Rb3Nb2AsSe11 [Cc] by PBE+D3 -> average volume per atom 28 Å^3/atom [observed: volume = 29.12 Å³/atom (diffraction)]
Th3P4-type La3Te4 by PBEsol -> average volume per atom 31 Å^3/atom [observed: volume = 31.79 Å³/atom (diffraction)]
millerite (nickel(II) sulfide) by OFR2 -> average volume per atom 13 Å^3/atom [observed: volume = 13.96 Å³/atom (diffraction)]
magnesium bromide [P-3m1] by PBEsol -> average volume per atom 28 Å^3/atom
EuPd2Si2 [I4/mmm] by r2SCAN+D4 -> average volume per atom 18 Å^3/atom
delafossite cuprous ferrite by PBE+U -> average volume per atom 12 Å^3/atom [observed: volume = 11.41 Å³/atom (diffraction)]
Cu3Au-type Pd3Sn by PET-MAD (a learned potential that was trained on r2SCAN), at its own relaxed structure and not DFT's -> average volume per atom 16 Å^3/atom [observed: volume = 15.61 Å³/atom (diffraction)]
chalcopyrite LiInTe2 [I-42d] by AM05 -> average volume per atom 34 Å^3/atom
Tl2SnS3 [C2/m] by SCAN -> average volume per atom 28 Å^3/atom [observed: volume = 27.15 Å³/atom (diffraction)]
bixbyite In2O3 [Ia-3] by BEEF-vdW -> average volume per atom 14 Å^3/atom [observed: volume = 12.94 Å³/atom (diffraction)]
potassium blue bronze (K3Mo10O30) by HSEsol -> average volume per atom 14 Å^3/atom [observed: volume = 14.08 Å³/atom (diffraction)]
RbBa2P5O15 [Pc] by r2SCAN+rVV10 -> average volume per atom 15 Å^3/atom [observed: volume = 14.94 Å³/atom (173 K, diffraction)]